Formula, Space group, System, Functional, Remark, Bulk modulus [GPa], experiment
In4P2BiSb, Pmm2, -, PET-OMat-S (machine-learned potential), -, 42, -
Y2Sc2BiSe3, Cmmm, -, DFT-PBEsol, -, 79, -
Fe4CoPb2, R-3m, -, MACE-MPA-0 (machine-learned potential), -, 112, -
In3GaN3Sb, Amm2, -, MACE-MPA-0 (machine-learned potential), -, 78, -
Li4WO5, I4, -, DFT-r2SCAN, -, 77, -
antiperovskite La3InO, Pm-3m, -, MACE-MPA-0 (machine-learned potential), -, 69, -
Ga7P4As3, R3m, -, GFN1-xTB (tight binding), -, 63, -
In2TeSe, P6_3mc, -, PET-MAD-S 1.6+D3(BJ) (machine-learned potential), -, 26, -
NiAlGe, F-43m, -, MACE-MPA-0 (machine-learned potential), -, 118, -
B3AlP3As, Pmm2, -, DFT-PBEsol, -, 131, -
CoAg6Al, P4/mmm, -, EAM (force field), not the ground state, 112, -
anatase-type SnO2, I4_1/amd, -, SevenNet-0 (machine-learned potential), -, 135, "SnO2 (rutile, P42/mnm): bulk modulus 218 GPa (K' assumed 7)"
Au5Pd, P4/mmm, -, DFT-HSE06, -, 150, -
In5AlP4Sb2, P3m1, -, PET-OMAD-S (machine-learned potential), -, 56, -
V4InC2As, P-6m2, -, PET-OMat-S (machine-learned potential), -, 161, -
Mg5Ag6Cd, Immm, -, PET-MAD-S 1.6 (machine-learned potential), -, 68, -
Re2CrMn3, R-3m, -, DFT-r2SCAN, -, 347, -
LaOs2Zn2C, P4/mmm, -, PET-OMat-S (machine-learned potential), -, 159, -
ZrTeS4, P2/m, -, r²SCAN+D3(BJ), -, 35, -
LuLiSn2, P4/nmm, using the LuZnSn2 cell parameters, DFT-HSE06, -, 55, -
Pt, -, -, DFT-r2SCAN, -, 274, bulk modulus 278 GPa
CdRuNi2C, P4/mmm, -, MACE-MPA-0 (machine-learned potential), -, 158, -
MgGa2, I4/mmm, -, DFT-r2SCAN, -, 56, -
Sc3IrRhGa, I4/mmm, -, PET-MAD-S 1.6 (machine-learned potential), -, 118, -